Simulation summary

Calculations on orthorhombic YCoIr₄ (#65) (at 10 GPa) with r2SCAN meta-GGA yield a lattice parameter a of 5.253 Å, a lattice parameter b of 8.570 Å, a lattice parameter c of 4.194 Å, a theoretical density of 16.12 g/cm^3, a nearest-neighbor distance averaged over all atoms of 2.552 Å and a minimum first-shell distance around Co of 2.455 Å. With r2SCAN meta-GGA, we obtain for tetragonal BaLa₂O₂ (#139) (+1% biaxial strain in the (110) plane) a lattice parameter a of 4.199 Å, a lattice parameter c of 20.03 Å, a theoretical density of 4.206 g/cm^3, a nearest-neighbor distance averaged over all atoms of 2.751 Å, a minimum first-shell distance around Ba of 4.199 Å and a maximum first-shell bond length around barium of 4.199 Å. With r2SCAN meta-GGA, we obtain for orthorhombic Ta₃W₃Ti₂ (#71) (at 4 GPa) a lattice parameter a of 3.215 Å, a lattice parameter b of 4.508 Å, a lattice parameter c of 18.26 Å, a theoretical density of 14.94 g/cm^3, a nearest-neighbor distance averaged over all atoms of 2.718 Å and a minimum first-shell distance around Ti of 2.669 Å. Calculations on GaAl3N2P2 (P3m1) with r2SCAN meta-GGA yield a lattice parameter a of 3.501 Å, a lattice parameter c of 11.54 Å, a theoretical density of 3.264 g/cm^3 and a nearest-neighbor distance averaged over all atoms of 2.062 Å. With r2SCAN+D3(BJ), we obtain for orthorhombic SiCl₂F₃At (#64) (at 0.5 GPa) a lattice parameter a of 6.399 Å, a lattice parameter b of 8.371 Å, a lattice parameter c of 23.29 Å, a theoretical density of 3.897 g/cm^3, a nearest-neighbor distance averaged over all atoms of 1.994 Å and an average of the 3 shortest interatomic distances from the At site of 2.580 Å. With DFT (PBEsol), we obtain for CoNiB (Aem2) (-1.5% biaxial strain in the (100) plane) a lattice parameter a of 7.057 Å, a lattice parameter b of 4.087 Å, a lattice parameter c of 6.868 Å, a theoretical density of 8.614 g/cm^3, a nearest-neighbor distance averaged over all atoms of 2.079 Å and a minimum first-shell distance around B of 2.043 Å. With DFT (PBEsol), we obtain for trigonal V₂IrNi₂Si₄ (#156) (+1% uniaxial strain along [0001]) a lattice parameter a of 3.814 Å, a lattice parameter c of 10.09 Å, a theoretical density of 6.848 g/cm^3, a nearest-neighbor distance averaged over all atoms of 2.366 Å, a minimum first-shell distance around Ni of 2.339 Å and a maximum first-shell bond length around nickel of 2.437 Å. With r2SCAN meta-GGA, we obtain for tetragonal LuGa₂Al₂ (#139) (+1% biaxial strain in the (001) plane) a lattice parameter a of 4.099 Å, a theoretical density of 6.603 g/cm^3, a nearest-neighbor distance averaged over all atoms of 2.618 Å, a minimum first-shell distance around Ga of 2.404 Å, a maximum first-shell bond length around gallium of 2.573 Å and a lattice strain perpendicular to the (001) planes of -0.816 %. Experiment gives Ca3PbH2 (Cmcm) a = 8.937, b = 11.47, c = 5.255 Å (296 K, diffraction, on the paper's own axes). Calculations on orthorhombic Ca₃PbH₂ (#63) with r2SCAN meta-GGA yield a lattice parameter a of 8.886 Å, a lattice parameter b of 11.41 Å, a lattice parameter c of 5.266 Å, a theoretical density of 4.096 g/cm^3 and a nearest-neighbor distance averaged over all atoms of 2.420 Å. Experiment gives InNbO4 (P2/c) a = 4.836, b = 5.771, c = 5.144 Å (powder X-ray diffraction, on the paper's own axes). With r2SCAN meta-GGA, we obtain for monoclinic InNbO₄ (+1% uniaxial strain along [010]) a lattice parameter a of 4.839 Å, a lattice parameter b of 5.862 Å, a lattice parameter c of 5.150 Å, a theoretical density of 6.178 g/cm^3, a nearest-neighbor distance averaged over all atoms of 1.956 Å and a minimum first-shell distance around Nb of 1.886 Å. With DFT (PBEsol), we obtain for orthorhombic Ti₂Ag (#65) a lattice parameter a of 3.970 Å, a lattice parameter b of 12.03 Å, a lattice parameter c of 4.135 Å, a theoretical density of 6.851 g/cm^3 and a nearest-neighbor distance averaged over all atoms of 2.811 Å. Experiment gives unstrained VTe2 (CdI2 type, P-3m1) a = 3.689, c = 6.405 Å. Calculations on 1T-VTe₂ (+1.5% biaxial strain in the (0001) plane) with rev-vdW-DF2 yield a lattice parameter a of 3.671 Å, a lattice parameter c of 6.436 Å, a theoretical density of 6.768 g/cm^3, a nearest-neighbor distance averaged over all atoms of 2.703 Å, a minimum first-shell distance around Te of 2.703 Å and a maximum first-shell bond length around tellurium of 2.703 Å.